Simulation summary

DFT (r2SCAN) run on tetragonal ordered LiI0.5Br0.5 in I-42d finished: volume = 28.9 Å³/atom
hybrid DFT (HSE06) run on Ba2AlUO6 in Fm-3m finished: volume = 13.8 Å³/atom
DFT (r2SCAN) run on Zr5IrSb3 in P63/mcm finished: volume = 21.4 Å³/atom
DFT (PBE) run on tetragonal Ta4PtSi (tantalum platinum silicide) in P4/mcc finished: volume = 17.1 Å³/atom
r²SCAN+rVV10 run on rhombohedral hafnium nitride iodide (HfNI) in R-3m finished: volume = 20.6 Å³/atom
r²SCAN+rVV10 run on rhombohedral tetraboron carbide (B4C) in R-3m finished: volume = 16.4 Å³/atom
DFT (PBE) run on cubic potassium fluoride (KF) in F-43m finished: volume = 26.3 Å³/atom [observed: KF (Fm-3m): volume = 19.11 Å³/atom (diffraction)]
DFT (r2SCAN) run on orthorhombic Cu2SrGeSe4 in Ama2 finished: volume = 23.9 Å³/atom
DFT (PBE) run on WIr4Cu5 in P4/mmm finished: volume = 13.4 Å³/atom
DFT (r2SCAN) run on Hf2NbN2 in I4/mmm finished: volume = 13.3 Å³/atom
r²SCAN+rVV10 run on tetragonal PbPtBr6 (lead platinum bromide) in I-4 finished: volume = 29.9 Å³/atom
r²SCAN+D4 run on monoclinic Bi2Ge3Te6 in Cm finished: volume = 31.7 Å³/atom [observed: Bi2Ge3Te6 (R3m): volume = 28.37 Å³/atom (diffraction)]
DFT (r2SCAN) run on orthorhombic Sr2Cu2O5 (strontium copper oxide) in Pmmm finished: volume = 12.4 Å³/atom
DFT (PBE) run on Fe3Al2Si3 in P-1 finished: volume = 12.3 Å³/atom [observed: volume = 12.54 Å³/atom (293 K, diffraction)]
r²SCAN0 run on AlAsO4 in I-4 finished: volume = 16.4 Å³/atom [observed: AlAsO4 (P3121): volume = 13.61 Å³/atom (173 K, diffraction)]
DFT (r2SCAN) run on Al2CrSe4 in C2/m finished: volume = 24.1 Å³/atom